Y<sub>6</sub>Ir<sub>2</sub>O (C2/m)
functional: DFT-r2SCAN
mean atomic volume: 23.7 A^3/atom

MgS (F-43m)
functional: r2SCAN+rVV10
mean atomic volume: 22.5 A^3/atom
measured: MgS (Fm-3m): volume 17.61 Å³/atom (diffraction)

TaMnCo4 (F-43m)
functional: DFT-r2SCAN
mean atomic volume: 12.3 A^3/atom

Mg<sub>2</sub>Ir<sub>5</sub>GaB<sub>2</sub> (P4/mbm)
functional: DFT-r2SCAN
mean atomic volume: 12.9 A^3/atom

LiPd6As (I4/mmm)
functional: DFT-r2SCAN
mean atomic volume: 14.3 A^3/atom

AsTeSe (C2/m)
functional: r2SCAN+rVV10
mean atomic volume: 28.2 A^3/atom

Ag2InGaO4 (P-3m1)
functional: DFT-r2SCAN
mean atomic volume: 13.3 A^3/atom

Ba<sub>4</sub>Cu (Cmce)
functional: vdW-DF3-opt2
mean atomic volume: 50.5 A^3/atom

Ba<sub>2</sub>LuAgO<sub>4</sub> (P4/mmm)
functional: DFT-r2SCAN
mean atomic volume: 19.5 A^3/atom

YIn<sub>3</sub>S<sub>6</sub> (R3)
functional: DFT-r2SCAN
mean atomic volume: 23.1 A^3/atom

ZnInAlO<sub>4</sub> (Cmcm)
functional: r2SCANh
mean atomic volume: 11.4 A^3/atom

Sc<sub>16</sub>O<sub>15</sub> (R-3m)
functional: r2SCAN+rVV10
mean atomic volume: 11.3 A^3/atom

MgH2 (Pbca)
functional: r2SCAN+rVV10
mean atomic volume: 8.9 A^3/atom
measured: MgH2 (P42/mnm): volume 10.27 Å³/atom (diffraction)

baddeleyite-type TaON
functional: DFT-PBEsol
mean atomic volume: 10.6 A^3/atom
measured: volume 10.76 Å³/atom (diffraction)

beta-K<sub>2</sub>CrO<sub>4</sub>, no spin
functional: DFT-r2SCAN
mean atomic volume: 16.5 A^3/atom
measured: K2CrO4 (Pnma): volume 16.84 Å³/atom (diffraction)

MnFeGa (Pnma)
functional: DFT-r2SCAN
mean atomic volume: 13.2 A^3/atom

ordered GaSb<sub>0.75</sub>As<sub>0.25</sub> (I-42m)
functional: DFT-r2SCAN
mean atomic volume: 27.2 A^3/atom

GeSb2S4 (R-3m)
functional: HSE06+D3
mean atomic volume: 21.9 A^3/atom

La2Ni2Zn (Immm)
functional: BEEF-vdW
mean atomic volume: 21.3 A^3/atom

Fe<sub>4</sub>CoSi (P3m1)
functional: DFT-r2SCAN
mean atomic volume: 11.2 A^3/atom

Ba<sub>3</sub>Ta<sub>4</sub>NbO<sub>15</sub> (P4/mbm)
functional: DFT-r2SCAN
mean atomic volume: 13.8 A^3/atom

Cs<sub>2</sub>NaYBr<sub>6</sub> (I4/m)
functional: r2SCAN+rVV10
mean atomic volume: 35.2 A^3/atom
measured: Cs2NaYBr6 (Fm-3m): volume 36.12 Å³/atom (diffraction)

WC-type ZrTe
functional: DFT-r2SCAN
mean atomic volume: 24.3 A^3/atom
measured: volume 23.68 Å³/atom (diffraction)

NeY<sub>16</sub>Hf<sub>4</sub>N<sub>20</sub> (P-4), no spin
functional: DFT-r2SCAN
mean atomic volume: 13.9 A^3/atom